First-principles data

With PBE, we obtain for rhombohedral GaIn2ScO6 (No. 146) (-1% [1-100] uniaxial strain) (remark: doubtful) a hole mass (harmonic mean over directions) of 1.927 m_e.

Calculations on corderoite (Hg3S2Cl2) (No. 199) (under 4 GPa) with PET-OMAD-S (machine-learned potential) (remark: without LO-TO splitting) yield a highest zone-center phonon frequency of 320 cm⁻¹.

As measured, NbInO4 (P2/c) has a volume of 11.96 Å³/atom (diffraction). With PBEsol, we obtain for monoclinic NbInO4 (No. 12) a volume of 14.2 Å³ per atom.

Calculations on NiSe (R3m) with LDA yield a density of states within about 0.2 eV of the Fermi level of 0.555 states/eV per atom.

Calculations on ScGaO3 (R32) with SevenNet-l3i5 (machine-learned potential) (remark: without LO-TO splitting) yield a highest zone-center phonon frequency of 630 cm⁻¹.

Calculations on YScAlN3 (P3m1) with PBEsol yield a lattice constant a of 3.180 Å, a lattice constant c of 7.704 Å, a density of 4.992 g/cm³, a mean distance to the nearest neighbour of 2.210 Å, a shortest distance from N to its first shell of neighbours of 2.142 Å and a longest distance from N to its first shell of neighbours of 2.341 Å.

Calculations on trigonal SnSi2Ge3 (No. 156) with PET-OMat-S (machine-learned potential) yield a shear modulus (Hill average) of 38.86 GPa, a Young's modulus (Hill average) of 95.63 GPa, an elastic constant C11 of 113.8 GPa, an elastic constant C12 of 31.99 GPa, an elastic constant C13 of 28.07 GPa and an elastic constant C33 of 129.1 GPa.

With PBE+U, we obtain for tetragonal Zn4Co2Cs2O7 (No. 136) a largest spin moment on one atom of 2.640 μB.

Calculations on an atomically thin sheet of FeCrBr6 (under an in-plane biaxial strain of -0.8%) with revPBE (remark: not the ground state) yield a largest spin moment on one atom of 3.797 μB.

Calculations on Ba2CdSnH8 (P4mm) (-1% biaxial strain in the (001) plane) with PBE+D3(BJ) yield a volume of 14.4 Å³ per atom.

With PBEsol, we obtain for hexagonal ordered Sn0.25Ge0.75 (No. 187) a lowest optical phonon at the zone centre (negative if imaginary) of 34.88 cm⁻¹.

With r²SCAN+rVV10, we obtain for cubic CdSO4 (No. 216) (under 1.5 GPa) a theoretical band gap of 4.30 eV.

In the lab, unstrained SrTe (Fm-3m) shows a smallest direct gap of 3.6 eV (optical spectroscopy). With GW (G0W0 from PBE), we obtain for rock-salt SrTe (Fm-3m) (+1.2% uniaxial strain along [001]) a theoretical band gap of 2.96 eV.

Calculations on SnC (Pmma) with PBEsol yield a volume of 17.3 Å³ per atom.

With PBEsol, we obtain for Ga3B3As2Sb4 (Cm) a mean distance from the B site to its 4 nearest neighbours of 2.274 Å.

With LDA, we obtain for trigonal CSi5 (No. 156) a volume of 16.1 Å³ per atom.

Calculations on Ag2CuSn (Pm) with MS2 yield a density of states within about 0.4 eV of the Fermi level of 0.254 states/eV per atom.

With PBEsol, we obtain for TeSnO4 (Cmmm) a formation energy of -1.23 eV per atom.

Calculations on orthorhombic BiCuH4 (No. 65) with LDA yield a density of states at the Fermi level of 0.212 states/eV per atom.

Calculations on Mg2SnSiO6 (R3) with MACE-MPA-0 (machine-learned potential) yield a shear modulus (Hill average) of 84.71 GPa, a Young's modulus (Hill average) of 214.9 GPa, an elastic constant C11 of 322.9 GPa, an elastic constant C12 of 125.0 GPa, an elastic constant C13 of 66.63 GPa and an elastic constant C33 of 253.8 GPa.

With PBEsol, we obtain for hexagonal FeGaIn2Te6 (No. 187) a theoretical band gap of 0.00 eV.

Experiment gives CuTi (P4/nmm) at ambient pressure a volume of 14.22 Å³/atom (diffraction). With PET-MAD-S 1.6 (machine-learned potential), we obtain for γ-CuTi (under 10 GPa) a volume of 13.2 Å³ per atom.

As measured, W2Zr (Fd-3m) has a band gap of 0 eV (a metal, no gap). With PBEsol, we obtain for C15 W2Zr a theoretical band gap of 0.00 eV.

With PBEsol, we obtain for rhombohedral SnTi2CdO6 (No. 146) (sheared by +5.4% between the [0001] and [11-20] axes) a mean distance to the nearest neighbour of 1.957 Å, a shortest distance from Ti to its first shell of neighbours of 1.875 Å and a longest distance from Ti to its first shell of neighbours of 2.117 Å.